## Pb2SrS3 (Immm, #71), same cell size and shape as Ba2SrS3
DD-PBE0 results
calculated Eg (direct): 2.325 eV

## Cs2PtF6 (caesium hexafluoroplatinate(IV)) (Fm-3m, #225)
HSE results
calculated Eg (direct): 5.068 eV

## K4PtP2S8 (P-1, #2)
LDA results
calculated Eg (direct): 1.986 eV

## Na2AgPO4 (I-42m, #121)
HSE results
calculated Eg (direct): 4.437 eV

## Ga2Al3N5 (R3m, #160)
rMS-RPBEl results
calculated Eg (direct): 2.883 eV
experiment: Al0.6Ga0.4N (alloy, wurtzite, P63mc): band gap = 4.72 eV (film, 295 K, optical transmission)

## AlB2N3 (P6_3mc, #186), biaxially strained by -1.5% in the (0001) plane, cell otherwise fixed
HSE results
calculated Eg (direct): 6.481 eV

## Cd3ZnS2Te2 (P3m1, #156)
HSE results
calculated Eg (direct): 0.959 eV

## AlN (aluminium nitride), (11-20)-plane biaxial strain: -2.25%
TASK results
calculated Eg (direct): 6.005 eV
experiment: unstrained AlN (wurtzite, P63mc): band gap = 5.9 eV (300 K)

## H2GaBr5 (P1)
HSE06+D3(BJ) results
calculated Eg (direct): 4.700 eV
reciprocal of the direction-averaged inverse hole effective mass: 1.322 m₀
modulus of rigidity (Hill average): 5.09 GPa
Young's modulus (Voigt–Reuss–Hill average): 12.33 GPa
VRH Poisson's ratio: 0.211

## Ag2ZnSiTe4 (I-4)
B1WC results
calculated Eg (direct): 1.587 eV

## Pb3Sn3S4Se2 (P3m1, #156)
B3PW91 results
calculated Eg (direct): 0.874 eV

## Ca2NCl (R-3m)
LAK results
calculated Eg (direct): 2.809 eV